Simulation summary

| Crystal | Symmetry | Case | observed | Functional | Remark | Result |
|---|---|---|---|---|---|---|
| Co8Pt3 | C2/m | (100) surface, film 7.8 angstroms in thickness | - | r2SCAN meta-GGA | - | mean distance to the nearest neighbour 2.450 Å; distance between the film's outermost nuclei 7.206 Å; shortest distance between two atoms 2.347 Å |
| L12 Ni3Fe | - | Ga incorporated on the Fe sublattice (GaFe), substituted fraction x = 1/8 | - | MACE-MPA-0 (machine-learned potential) | - | substitution energy -0.81 eV |
| AgPS4 | P-1 | Ge incorporated on the P sublattice (GeP), substituted fraction x = 1/6 | - | HSE06+D3(BJ) | - | calculated widest gap near the Fermi level 0.773 eV; calculated gap between filled and empty levels 0.272 eV; net spin moment of the cell 1 μB; largest spin moment on one atom 0.216 μB |
| Ta3WMo2 | Cmmm | (100) surface, film 11.5 angstroms in thickness | - | r²SCAN+SOC | - | surface energy 2.80 J/m² |
| CsCuO | I4/mmm | - | CsCuO (Ama2): volume 25.60 Å³/atom (diffraction) | MACE-MPA-0 (machine-learned potential) | - | volume 25.6 Å³ per atom |
| Pt5Pd2Zn | I4/mmm | Al incorporated on the Pt sublattice (AlPt) (next to 8 Pt and 4 Zn), substituted fraction x = 1/25 | - | HSE06 hybrid DFT | - | substitution energy -2.57 eV |
| SrCaAg | C2/m | (001) surface, film 14.5 angstroms in thickness | - | MS-PBEl | doubtful: it includes the strain energy of another functional's geometry | surface energy 0.52 J/m² |
| ZrNb2CN2 | P-3m1 | - | - | DFT (PBEsol) | - | density of states within about 0.4 eV of the Fermi level 0.374 states/eV per atom |
| L12 Fe3Pt | Pm-3m | Nb incorporated on the Pt sublattice (NbPt), substituted fraction x = 1/8 | - | rMS-RPBEl | - | density of states within about 0.4 eV of the Fermi level 0.984 states/eV per atom; spin polarisation near the Fermi level -52.54 %; net spin moment of the cell 64.98 μB; largest spin moment on one atom 2.728 μB |
| Ta3Ru4Al | P4/mmm | - | - | r²SCAN+SOC | - | density of states within about 0.4 eV of the Fermi level 0.522 states/eV per atom |
| NiSeO3 | Pnma | (100) surface, film 11.7 angstroms in thickness | - | BEEF-vdW | not the ground state | ionization energy 6.91 eV |
| L12 CrPt3 | Pm-3m | (311) surface, film 7.0 angstroms in thickness | - | PET-OMat-S (machine-learned potential) | - | surface energy 2.17 J/m² |
| Na3LaCl6 | R-3 | (11-20) surface, film 14.0 angstroms in thickness | - | DFT (PBEsol) | - | electron affinity 3.08 eV |
| TaPt2 | Cmcm | (001) surface, film 9.5 angstroms in thickness | - | DFT (PBEsol) | - | density of states within about 0.2 eV of the Fermi level 0.579 states/eV per atom |
| Ba2SrMg | P4/mmm | (110) surface, film 9.2 angstroms in thickness | - | r2SCAN meta-GGA | doubtful | density of states within about 0.2 eV of the Fermi level 1.444 states/eV per atom |
| LaZr2Ir2 | I4/mmm | - | - | r2SCAN meta-GGA | - | density of states within about 0.4 eV of the Fermi level 0.732 states/eV per atom |
| Ga2Al4N5P | P3m1 | - | - | rSCAN | - | density of states within about 0.4 eV of the Fermi level 0.042 states/eV per atom |
| MnPd4Cu4 | - | thin (110)-oriented layer, with a thickness of about 11 Å, orientation given in the ordered crystal's own axes | - | r2SCAN meta-GGA | - | magnetic moment 0.51 μB per atom |
| CaMgAgGa | F-43m | (110) surface, film 12.2 angstroms in thickness | - | r²SCAN+SOC | - | density of states within about 0.2 eV of the Fermi level 0.458 states/eV per atom |
| Mg5Zn4 | I4/mmm | (100) surface, film 13.1 angstroms in thickness | - | HSEsol | - | density of states within about 0.2 eV of the Fermi level 0.355 states/eV per atom |
| YPtPdIn | F-43m | (110) surface, film 9.5 angstroms in thickness | - | HSE06 hybrid DFT | doubtful: it includes the strain energy of another functional's geometry | surface energy 1.03 J/m² |
| FeIr2Ni8 | C2/m | (110) surface, film 10.3 angstroms in thickness | - | r2SCAN meta-GGA | doubtful | surface energy 2.77 J/m² |
| Hf2TiS5Se | Cm | - | - | SCAN+rVV10 | - | hole mass (harmonic mean over directions) 0.303 m_e |
| Ti3RhZn2 | P4mm | - | - | SevenNet-0 (machine-learned potential) | - | elastic constant C44 35.40 GPa; Poisson's ratio (Hill average) 0.407 |
| ordered Hf0.25Zr0.75Sb0.5As0.5 | P3m1 | neutral interstitial Sb (Sb(i)), 32-atom cell, μi = μi(pure element) | - | r²SCAN+rVV10 | - | formation energy 4.48 eV |
| Sn3Si6C | Imm2 | (100) surface, film 7.8 angstroms in thickness | - | HSE06 hybrid DFT | doubtful: it includes the strain energy of another functional's geometry | surface energy 0.85 J/m² |
| ordered SrPbSi0.5Ge0.5 | Pmn2_1 | - | - | MACE-MPA-0 (machine-learned potential) | - | shear modulus (Hill average) 11.18 GPa; Young's modulus (Hill average) 30.58 GPa; highest zone-centre vibration of the computed cell 184.6 cm⁻¹; energy of mixing from SrPbSi and SrPbGe in the Pnma structure -1.747 meV/atom; Poisson's ratio (Hill average) 0.367; longitudinal speed of sound in a polycrystal 2.858 km/s |
| Al2Se3 | Imm2 | (110) surface, film 14.5 angstroms in thickness | bulk Al2Se3 (α): band gap 3.1 eV | HSE03 | - | calculated band gap 2.95 eV |
| LaAs2 | P2_1/c | - | - | HSE06 hybrid DFT | - | calculated band gap 0.43 eV |
| TiTa2Mo5 | I4/mmm | neutral Ti-on-Ta antisite (TiTa), simulation box of 32 atoms | - | HSE06 hybrid DFT | - | density of states within about 0.4 eV of the Fermi level 0.764 states/eV per atom |
| PaCl4 | I4_1/amd | (110) surface, film 8.8 angstroms in thickness | - | LDA+SOC | doubtful: it includes the strain energy of another functional's geometry | surface energy 0.37 J/m² |
| BaMgPdZn | R3m | Ca incorporated on the Mg sublattice (CaMg), substituted fraction x = 1/8 | - | r2SCAN meta-GGA | - | density of states within about 0.4 eV of the Fermi level 0.541 states/eV per atom |